First-principles data

GeSn2ZnO4 (Imm2) (at 3 GPa) was studied in rev-vdW-DF2, where its electron band mass equals 0.36 m0.
trigonal YLa$_5$O$_9$ (P3m1) was studied in SevenNet-l3i5 (machine-learned potential), where its Hill shear modulus equals 27.99 GPa, its Young's modulus E in the Hill approximation equals 77.65 GPa, its elastic constant C$_{11}$ equals 189.6 GPa, its elastic constant C$_{12}$ equals 122.0 GPa, its elastic constant C$_{13}$ equals 78.34 GPa and its elastic constant C$_{33}$ equals 132.3 GPa.
In2AlPAs2 (Cm) (at 3 GPa) was studied in HSE06@PBE, where its calculated electronic band gap equals 1.84 eV.
In experiments on RuYSr2O6 (P21/c), the ordered moment is 1.96 μB (powder, for Ru, neutron diffraction). rhombohedral RuYSr$_2$O$_6$ (R-3) was studied in DFT-LDA, where its max. atomic spin moment m$_s$ equals 1.462 μB.
monoclinic Co$_4$V$_3$TiSi$_4$ (Pm) (+1.6% strain along [100], no Poisson relaxation) was studied in DFT-LDA, where its N(E) within ~0.4 eV of E$_F$ equals 0.772 states/eV per atom.
Within DFT (PBEsol), Mg3Zn2O5 (I4/mmm) is found to have a lowest ω$_{opt}$(Γ) (< 0 if imaginary) of 109.2 1/cm, an average ε$_∞$ of 4.008, a directionally averaged long-wavelength refractive index of 2.002 and a double refraction (n$_e$ − n$_o$) of -0.018.
Within r2SCAN+SOC, hexagonal ZrHf$_5$N$_6$ (P-62m) (+2.25% [0001] uniaxial strain) is found to have a N(E) within ~0.4 eV of E$_F$ of 0.275 states/eV per atom.
When Mg0.25Zn0.75O (alloy, P63mc) is measured, the band gap is 3.83 eV (film, optical absorption). Within r2SCAN meta-GGA, orthorhombic ordered Mg$_{0.25}$Zn$_{0.75}$O (Pmm2) is found to have a calculated minimum direct energy gap of 1.700 eV.
Within vdW-DF, hexagonal NiRu$_2$ (P-62m) is found to have a N(E) within ~0.2 eV of E$_F$ of 1.152 states/eV per atom.
Within DFT (PBEsol), trigonal LuScO$_3$ (P3m1) (+2.4% equibiaxial strain in (0001), other strain components zero) (remark: doubtful) is found to have a strain energy per atom of 17.06 meV/atom.
Within r2SCAN meta-GGA, In3AlN4 (Pm) (-1.5% biaxial strain in the (001) plane) is found to have a calculated electronic band gap of 0.76 eV.
Within DFT-LDA, AgI (F-43m) (started as I-4m2) is found to have an energy relative to wurtzite of -0.10 meV/atom.